Simulation summary

crystal, space group, system, theory, remark, result, measured
PtPdTe2S2, P2/m, -, PET-OMat-S (machine-learned potential), -, shear modulus (Hill average) 23.24 GPa; Young's modulus (Hill average) 59.62 GPa; Poisson's ratio (Hill average) 0.283; longitudinal speed of sound in a polycrystal 3.196 km/s; transverse speed of sound in a polycrystal 1.759 km/s; elastic Debye temperature 205.6 K, -
trigonal Al3AsSb2, P3m1, -, DFT-PBE, -, energy of formation -0.2 eV/atom, -
monoclinic RuFeTe2Se2, P2/m, -, DFT-r2SCAN, doubtful, lowest optical phonon at the zone centre (negative if imaginary) 113.5 cm⁻¹, -
Zr3S5Se, P3m1, -, PET-OMAD-S+D3(BJ) (machine-learned potential), -, bulk modulus 48 GPa, -
trigonal ZrTiMoN3, P3m1, -, MACE-MPA-0 (machine-learned potential), -, energy of formation -1.2 eV/atom, -
monoclinic CoCu, C2/m, -, DFT-r2SCAN, -, net moment 0.9 μB/atom, -
orthorhombic Cs5Cl3Br2, Cmmm, -, DFT-PBEsol, without LO-TO splitting, top optical phonon 135 cm-1, -
trigonal SnCdHgSe3, P3m1, -, DFT-PBEsol, doubtful: the gap is so narrow that the bands may be inverted, mean electron mass 0.15 m_e, -
hexagonal Ga4Se3S, P-6m2, -, PBEsol+D3, doubtful: it includes the strain energy of another functional's geometry, energy of formation -0.6 eV/atom, -
orthorhombic Ag3Cu3Sn2, Pmm2, -0.75% biaxial strain in the (100) plane, DFT-PBE, -, volume 17 Å³/atom, -
hexagonal TiC, P63mc, -, DFT-PBE, -, density 4.175 g/cm³; mean distance to the nearest neighbour 2.045 Å; lattice constant a 3.562 Å; lattice constant c 8.671 Å; mean distance from the Ti site to its 4 nearest neighbours 2.078 Å, "TiC (cubic, Fm-3m): density 4.93 g/cm³ (293 K)"
orthorhombic ZrO2, Pbca, -, MACE-MPA-0 (machine-learned potential), -, shear modulus (Hill average) 61.19 GPa; Young's modulus (Hill average) 162.9 GPa; Poisson's ratio (Hill average) 0.331; longitudinal speed of sound in a polycrystal 7.035 km/s; transverse speed of sound in a polycrystal 3.533 km/s; elastic Debye temperature 490.5 K, "ZrO2 (monoclinic, P21/c): shear modulus 96.5 GPa; ZrO2 (phase not stated): Young's modulus 205 GPa (298 K), Poisson's ratio 0.31 (298 K), longitudinal speed of sound 7020 m/s (ceramic, sample density 5.70 g/cm3), transverse speed of sound 3660 m/s (ceramic, sample density 5.70 g/cm3)"
tetragonal Nb4N5, I4/m, -4.5% biaxial strain in the (100) plane, PET-MAD-S 1.6 (machine-learned potential), -, volume 11 Å³/atom, unstrained Nb4N5 (I4/m): volume 11.28 Å³/atom (diffraction)
α-Zr, P63/mmc, -, EAM (force field), -, volume 23 Å³/atom, volume 23.28 Å³/atom (diffraction)
rhombohedral Cs2Al2SO3, R-3m, -0.75% biaxial strain in the (0001) plane, DFT (LDA), -, mean electron mass 0.33 m_e, -
rhombohedral Sm2YCdZn4, R-3m, -1% uniaxial strain along [0001], PET-OMat-S (machine-learned potential), -, "energy relative to the unstrained cell 0.566 meV/atom; uniaxial stress, positive in tension -0.844 GPa", -
monoclinic Ag2As2S3Te3, Cm, -0.5% biaxial strain in the (001) plane, DFT-PBE, -, "density of states within about 0.2 eV of the Fermi level 0.366 states/eV per atom; energy relative to the unstrained cell 0.243 meV/atom; mean in-plane stress, positive in tension -0.135 GPa", -
monoclinic Si2GeSn, Cm, -, vdW-DF2, -, density of states within about 0.4 eV of the Fermi level 0.105 states/eV per atom, -
tetragonal WCrN, P4/nmm, +1% uniaxial strain along [110], DFT-PBE, -, mean transverse strain -0.244 %, -
Cd2ZnTe3, I-4m2, -, PET-OMAD-S+D3(BJ) (machine-learned potential), -, lowest optical phonon at the zone centre (negative if imaginary) 33.85 cm⁻¹, -
monoclinic Pd3NiGeSi3, Pm, -, PET-OMat-S (machine-learned potential), -, lowest optical phonon at the zone centre (negative if imaginary) 93.32 cm⁻¹, -
GaAlBi2, P-4m2, on the lattice of GaAlSb2, r2SCAN+rVV10, -, bulk modulus 69 GPa, -
γ-CuCl, -, -1% uniaxial strain along [001], MACE-MPA-0 (machine-learned potential), -, "energy relative to the unstrained cell 0.102 meV/atom; uniaxial stress, positive in tension -0.153 GPa", -
InVN2Cl2, Cm, "-3% biaxial strain in the (100) plane, other dimensions held", PBE+D3(BJ), -, "energy relative to the unstrained cell 15.46 meV/atom; mean in-plane stress, positive in tension -4.494 GPa", -